DFT results

Calculations on NbMnCoAl in F-43m with WC yield a volume of 13 Å³/atom.
Experimentally, unstrained GaPO4 (P3121) has a band gap of 7.1 eV. Calculations on α-GaPO4 in P3121 (-1.2% biaxial strain in the (0001) plane) with HSE06@PBE yield a calculated band gap of 6.4 eV.
Calculations on Sr2HfTiO6 in P4/mbm with PBEsol yield a volume of 13 Å³/atom.
Experiment gives GaAlO3 (alloy, R-3c) a band gap of 6.45 eV (film, XPS energy-loss onset). Calculations on GaAlO3 in R-3 (at 4 GPa) with PBE0@PBE yield a calculated smallest direct gap of 6.493 eV.
With r2SCAN, we obtain for Heusler TiCo2Sn in Fm-3m a bulk modulus of 172 GPa.
Calculations on Li<sub>4</sub>SnSiP<sub>4</sub> in #38 (at a pressure of 12 GPa) with LDA yield a density of states within about 0.2 eV of the Fermi level of 0.178 states/eV per atom.
With LDA, we obtain for MgHg<sub>2</sub>S<sub>3</sub> in #156 an electron effective mass of 0.05 m_e.
With PBEsol, we obtain for Ta3Nb3Pb2 in Pmm2 a density of states within about 0.2 eV of the Fermi level of 1.195 states/eV per atom.
With PBE, we obtain for Sc<sub>5</sub>Ni<sub>4</sub>Si<sub>2</sub>P<sub>4</sub> in #71 a lattice constant a of 3.807 Å, a lattice constant b of 8.969 Å and a lattice constant c of 13.03 Å.
Calculations on Pb<sub>3</sub>F<sub>5</sub>I in #36 (at a pressure of 1.5 GPa) with HSE06 yield a calculated band gap of 4.2 eV.
Calculations on Y<sub>3</sub>ScO<sub>6</sub> in #146 with LDA (remark: doubtful) yield a hole mass (harmonic mean over directions) of 2.646 m_e.
With PET-OMAD-S (machine-learned potential), we obtain for In<sub>3</sub>Ga<sub>2</sub>AlP<sub>6</sub> in #21 an elastic Debye temperature of 333.8 K.
Calculations on Ta2NbCN2 in Amm2 with PBE yield a density of states within about 0.2 eV of the Fermi level of 0.239 states/eV per atom.
With PBE, we obtain for GaMn in #123 (constrained to the NiMn lattice) a magnetic moment of 0.0 μB/atom.
Calculations on RhCo in #187 (+2.4% (10-10) biaxial strain, out-of-plane dimension fixed) with PBE yield a density of states within about 0.2 eV of the Fermi level of 1.039 states/eV per atom, a mean Fermi velocity of 3.728 10⁵ m/s, a spin polarisation near the Fermi level of -31.31 % and a largest spin moment on one atom of 2.028 μB.
Calculations on Ho2Fe17C3 in R-3m with PBE yield a volume of 12 Å³/atom.
Calculations on hexagonal FeNiGe (+2.4% (11-20) biaxial strain, out-of-plane dimension fixed) with PBE yield a magnetic moment of 0.8 μB/atom.
Calculations on ordered Ta<sub>0.5</sub>Nb<sub>0.5</sub>S<sub>2</sub> in #164 with optB88-vdW yield a volume of 20 Å³/atom.
With PET-OMat-S (machine-learned potential), we obtain for LiCrSSe in #160 a shear modulus (Hill average) of 31.73 GPa, a Young's modulus (Hill average) of 79.92 GPa, an elastic constant C11 of 127.8 GPa, an elastic constant C12 of 34.39 GPa, an elastic constant C13 of 25.37 GPa and an elastic constant C33 of 84.57 GPa.
Calculations on IrCo3 in P-6m2 with PBE yield a density of states within about 0.2 eV of the Fermi level of 1.211 states/eV per atom, a mean Fermi velocity of 2.673 10⁵ m/s, a spin polarisation near the Fermi level of -4.40 % and a largest spin moment on one atom of 1.735 μB.
As measured, unstrained TaTe2 (C2/m) has a volume of 26.32 Å³/atom (diffraction). Calculations on 1T'-TaTe<sub>2</sub> (under uniaxial strain of -1% in the [100] direction) with PBE+D3(BJ) yield a volume of 25 Å³/atom.
With PBE, we obtain for Zr<sub>2</sub>NbN<sub>3</sub> in #164 (+2.4% equibiaxial strain in (11-20)) a volume of 12 Å³/atom.
Calculations on AgSbCl<sub>4</sub> in #12 (+3% equibiaxial strain in (100)) with rVV10 yield a volume of 28 Å³/atom.
Calculations on RuNiGe<sub>2</sub> in #26 (+2.4% (001) biaxial strain, out-of-plane dimension fixed) with PBEsol yield a density of states within about 0.2 eV of the Fermi level of 0.291 states/eV per atom, an energy relative to the unstrained cell of 17.14 meV/atom and a mean in-plane stress, positive in tension of 8.010 GPa.